First-principles data

- MoGe2 (Pnma), +2.4% uniaxial strain along [100]: PET-OMAD-S (machine-learned potential) V/N 15.6 Å³/atom [expt.: unstrained MoGe2 (Pnma): volume = 15.65 Å³/atom (diffraction)]
- ZrMoN2 (R-3m, #166): DFT (PBE) V/N 11.1 Å³/atom
- Mo4SSeTe6 (Pm, #6), uniaxial strain ε = -0.5% along [010]: PBE+D3(BJ) V/N 22.5 Å³/atom
- ordered Ga0.5Al0.5As (P3m1, #156): GFN1-xTB (tight binding) V/N 22.8 Å³/atom
- zinc-blende Si0.5Ge0.5 (F-43m, #216), at 4 GPa: r2SCAN meta-GGA V/N 20.4 Å³/atom
- NiCr2S4 (Fd-3m, #227): DFT (PBEsol) (remark: doubtful) V/N 15.5 Å³/atom
- In6Sb5N (P31m, #157), -1.2% (0001) biaxial strain: DFT (PBEsol) V/N 29.8 Å³/atom
- CaCdAsI (Pmm2, #25): DFT (PBEsol) V/N 37.3 Å³/atom